| formula | space group | system | measured | functional | remark | V0 (PBEsol) [Å3/atom] | PBEsol formation enthalpy ΔHf at 0 K [eV atom⁻¹] |
|---|---|---|---|---|---|---|---|
| LiBePdBr₅ | Pm | compare: mixture | - | PBEsol | - | 26.32 | -0.856 |
| Rb₃NaPb₄O₆ | R3 | compare: mixture | - | PBEsol | - | 22.23 | -1.228 |
| Heusler DyPd₂Bi | - | compare: mixture | - | PBEsol | 4f levels left out | 19.82 | -0.761 |
| ZrGa₂ | Cmmm | compare: structure | volume 17.69 Å³/atom (diffraction) | PBEsol | - | 17.30 | -0.628 |
| Li2PtBi | F-43m | compare: mixture | - | PBEsol | - | 16.95 | -0.523 |
| Ti₄O₅ | I4/m | compare: mixture | - | PBEsol | - | 9.81 | -2.842 |
| half-Heusler MgCuSn | - | compare: mixture | volume 20.09 Å³/atom (diffraction) | PBEsol | - | 19.42 | -0.191 |
| MgPtGe | F4̄3m | compare: structure | - | PBEsol | - | 18.26 | -0.566 |
| Mg6Ni16P7 | Fm-3m | compare: mixture | - | PBEsol | - | 11.65 | -0.588 |
| Y₃PdC | Cmcm | compare: mixture | - | PBEsol | - | 21.09 | -0.495 |
| Li₂Sn₅ | P4/mbm | compare: mixture | volume 23.56 Å³/atom (diffraction) | PBEsol | - | 22.96 | -0.222 |
| TbMgNiH₄ | P2₁3 | compare: mixture | - | PBEsol | 4f levels left out | 10.22 | -0.425 |
| Ag2TeO3 | P21/c | compare: mixture | volume 15.13 Å³/atom (diffraction) | PBEsol | - | 14.67 | -0.541 |
| Zr₅Sb₄ | P6₃/mcm | compare: mixture | - | PBEsol | - | 21.52 | -0.772 |
| LiCu₂Si | Fm3̄m | compare: elements | volume 12.04 Å³/atom (diffraction) | PBEsol | - | 11.45 | -0.252 |
| half-Heusler YNiBi | - | compare: mixture | - | PBEsol | - | 21.75 | -0.735 |
| Li8Ca3MgF16 | P4/nmm | compare: mixture | - | PBEsol | - | 10.25 | -3.310 |
| CaLaRh₂P₂ | Imm2 | compare: mixture | - | PBEsol | - | 19.33 | -1.144 |
| Ag2PbBr4 | I4/mmm | compare: mixture | - | PBEsol | - | 27.68 | -0.490 |
| LaIrP | I4₁md | compare: structure | - | PBEsol | - | 20.06 | -1.195 |
| BaCaPt | Pnma | compare: mixture | - | PBEsol | - | 29.31 | -0.649 |